Computed values

According to AM05, Sb substituting for Bi in cubic Li3Bi in Fm-3m (1 in 8) has a computed largest energy gap near the Fermi level of 0.322 eV and a computed highest occupied to lowest unoccupied eigenvalue gap of 0.322 eV. When undoped Li3Bi (Fm-3m) is measured, the band gap is 0.7 eV (thermal gap). At the MACE-MPA-0 (machine-learned potential) level, Hf3Sb2S3(10-10) in P-62m (18.8 Å film) shows a surface formation energy of 1.19 J m⁻². According to SevenNet-l3i5 (machine-learned potential), TaB2 in Cmmm has an average volume per atom of 9.3 A^3/atom. Measurements on TaB2 (P6/mmm) find a volume of 8.81 Å³/atom (diffraction). According to DFT-LDA, a nanosheet of Ge2SSe in P2_1/m (1 layer) has an effective mass of electrons of 0.27 m_e. According to r2SCAN meta-GGA, mercury replacing silver in Ag2ClBr in R-3m (1 in 14) has a total magnetization of the cell of 0.926 μ_B and a largest single-site spin moment (m_max) of 0.283 μ_B. At the DFT (PBEsol) level, C40 CrSi2(0001) in P6_222 (6.4 Å film) (remark: doubtful: it includes the strain energy of another functional's geometry) shows a surface formation energy of 2.31 J m⁻². According to RPBE, HfZr2Ti2N5 in Immm has an E_form of -1.73 eV atom⁻¹. At the DFT (PBEsol) level, a neutral S vacancy in SnGeSSe in R3m (28-atom cell) shows a mean outward NN displacement Δr around the defect of -0.128 angstrom and a max. displacement of host atoms of 0.200 angstrom.